Simulation summary

[GGA-PBE] TaW (Cmmm), -1.5% uniaxial strain along [001]: V/N = 17.0 Å3/atom
[DFT-LDA] In2GaP3 (C2221): average electron effective mass = 0.04 m0
[r²SCAN] cubic double perovskite strontium nickel tungstate: largest atomic spin magnetic moment = 1.688 μB; vs expt.: Sr2NiWO6 (I4/m): ordered moment 1.9 μB (for Ni, give or take 0.2, at 1.5 K, by neutron diffraction, on a powder)
[DFT-LDA] MgSn2ZnO4 (P4/nmm), at 4 GPa: directional harmonic mean hole mass ⟨1/m_h*⟩⁻¹ = 0.662 m0
[PBE+D3(BJ)] ZrTi2SnTe8 (C2/m), -1.5% uniaxial strain along [010]: longest Sn bond length in the first coordination shell = 2.962 angstrom, average transverse strain = 0.508 %
[MACE-MPA-0+D3(BJ) (machine-learned potential)] In5AlN4P2 (Cm), +1.2% uniaxial strain along [100]: V/N = 17.3 Å3/atom
[GGA-PBEsol] CrMnB8 (C2/m), +1% biaxial strain in the (001) plane: a = 7.217 angstrom, cell length b = 2.907 angstrom, c-axis lattice parameter = 7.100 angstrom, theoretical density = 4.361 g/cm³, average nearest-neighbor distance = 1.791 angstrom, minimum first-shell coordination distance d_min of B = 1.719 angstrom
[GGA-PBEsol] HfTi2O6 (P-3m1), on the lattice of HfZr2O6: directional harmonic mean hole mass ⟨1/m_h*⟩⁻¹ = 0.659 m0
[GGA-PBEsol] In3P2Sb (I-4m2), at 1.5 GPa: wavenumber of the lowest-lying optical phonon at the Brillouin zone centre (negative if imaginary) = 35.61 cm-1
[DFT-LDA] WMoO4 (P-6m2), -3% biaxial strain in the (0001) plane: directional harmonic mean hole mass ⟨1/m_h*⟩⁻¹ = 0.531 m0, energy relative to the unstrained structure = 49.70 meV/atom, mean biaxial stress (tension positive) = -25.09 GPa
[PET-OMat-S (machine-learned potential)] NaFeZr2O6 (Amm2) (remark: not the ground state): V/N = 14.4 Å3/atom
[GGA-PBEsol] Fe2PtPdNi4 (Pmmm), on the lattice of Fe2CoPdNi4: net spin moment = 1.13 μB/atom